At the r²SCAN+D3(BJ)-ATM level, 4H-GaSe (-2.4% (0001) biaxial strain) (remark: without LO-TO splitting) shows an ω$_{max}$(Γ) of 319 cm⁻¹. Measurements on unstrained GaSe (epsilon (2H) layered polytype, P-6m2) find a highest zone-centre phonon of 307.1 cm⁻¹ (294 K, Raman scattering).
At the optB88-vdW level, cubic Sn$_3$Y (-2.4% axial strain in the [111] direction) shows an atomic volume of 27.2 A^3/atom.
According to CHGNet 0.3.0 (machine-learned potential), CrSb2 in Pnn2 has an atomic volume of 22.7 A^3/atom. In experiments on CrSb2 (Pnnm), the volume is 22.59 Å³/atom (diffraction).
At the DFT (PBEsol) level, Ir3PdFe3 in R3 shows a mass density of 15.40 g/cm^3, an average nearest-neighbor distance ⟨d$_{NN}$⟩ of 2.576 Å, an a-axis length of 6.998 Å, a c-axis length of 6.485 Å and a mean distance between the iridium site and the 12 closest atoms of 2.648 Å.